First-principles data

Crystal; Space group; System; Method; Remark; Result; observed
LaAg₆Si₂; #123; -; hybrid DFT (HSE06); -; lowest optical phonon at the zone centre (negative if imaginary) 76.55 cm⁻¹; -
C₂₆H₁₈Se₂; #2; -; rVV10; doubtful: the cell isn't fully relaxed; hole mass (harmonic mean over directions) 3.864 m_e; -
Sn₆PdSe₂; #189; -; DFT (PBEsol); -; energy of formation -0.2 eV/atom; -
MgRhCo2C; P4/mmm; +2.25% biaxial strain in the (001) plane; DFT (PBEsol); -; volume 12 Å³/atom; -
Ru₅Mo₃; #123; in the unit cell of W₅Mo₃; hybrid DFT (HSE06); -; computed band gap 0.0 eV; -
Ni₂Nb₂Si₃Ge; #99; -; hybrid DFT (HSE06); -; volume 13 Å³/atom; -
BaCaAl₄Se₄Te₄; #21; uniaxial strain ε = +0.75% along [010]; DFT (r2SCAN); -; volume 31 Å³/atom; -
NbCu8; I4/mmm; -; DFT (r2SCAN); -; energy of formation 0.1 eV/atom; -
HfTa₂NiSi₄; #25; P = 3 GPa; MACE-MPA-0 (machine-learned potential); -; volume 15 Å³/atom; -
CaRhPdGe₂; #119; -; PET-OMat-S (machine-learned potential); -; volume 19 Å³/atom; -
Ti3Pt; Cmcm; -; N12; -; density of states within about 0.2 eV of the Fermi level 1.161 states/eV per atom; -
MnCu₂TeO₆; #146; -0.75% biaxial strain parallel to (0001); MACE-MPA-0 (machine-learned potential); -; volume 11 Å³/atom; -
Zn2GeO4; R-3; -2% uniaxial strain along [0001]; r2SCAN-L; -; computed smallest direct gap 2.321 eV; unstrained Zn2GeO4 (R-3): band gap 4.4 eV (powder, diffuse reflectance)
Au2SnSb; R-3m; -; DFT (r2SCAN); -; "lattice constant a 4.073 Å; lattice constant c 19.30 Å; density 11.40 g/cm³; mean distance to the nearest neighbour 2.847 Å"; -
β-RbCrCl₃; -; -; DFT (PBEsol); -; volume 26 Å³/atom; -
Cu₃BiTe₄; #215; -; DFT (PBEsol); -; volume 28 Å³/atom; -
Mg₂Ge₂P₃As; #5; -; hybrid DFT (HSE06); -; computed band gap 2.1 eV; -
RbBiV₂O₆; #121; -; PET-OMat-S (machine-learned potential); -; volume 12 Å³/atom; -
Al₅InP₂As₄; #156; -; revTPSS; -; energy of formation -0.4 eV/atom; -
C₁₄H₁₆N₂Se₆; #2; P = 4 GPa; HSE06+D3(BJ); -; computed smallest direct gap 1.611 eV; -
MgBeCd₄S₆; #8; -; r2SCANh; -; computed smallest direct gap 2.940 eV; -
LiAlO2; Aem2; -; RPA@r2SCAN; -; energy of formation -2.9 eV/atom; LiAlO2 (phase not stated): formation enthalpy -1190 kJ/mol (298 K)
TiZnAl; #194; uniaxial strain ε = +1% along [11̄00]; hybrid DFT (HSE06); -; computed band gap 0.0 eV; -
Ni₂PdSn₄; #166; -; PET-OMat-S (machine-learned potential); -; energy of formation -0.3 eV/atom; -
Co2HfSi2; I4/mmm; -; PET-OMat-S (machine-learned potential); -; volume 13 Å³/atom; -
LaGe; #194; initial structure: wurtzite; DFT (r2SCAN); -; volume 38 Å³/atom; LaGe (Cmcm): volume 26.46 Å³/atom (diffraction)
InAl₅P₅Sb; #8; -; DD-r2SCANH; -; computed band gap 1.6 eV; -
InGa₂BSb₄; #160; -; PET-OMat-S (machine-learned potential); without LO-TO splitting; top optical phonon 507 cm-1; -
Ag₆CdGa; #123; -; r2SCAN+SOC; -; volume 17 Å³/atom; -
NbW₄Co₅; #123; -; DFT (PBEsol); -; lowest optical phonon at the zone centre (negative if imaginary) 49.10 cm⁻¹; -
PbZrO₃; #167; strained +3% in shear between [11̄00] and [0001]; DFT (PBEsol); -; mean electron mass 0.35 m_e; -
C₅H₈N₄O₄; #9; P = 6 GPa; HSE06+D3(BJ); -; volume 8 Å³/atom; C5H8N4O4 (Cc) at ambient pressure: volume 9.37 Å³/atom (100 K, diffraction)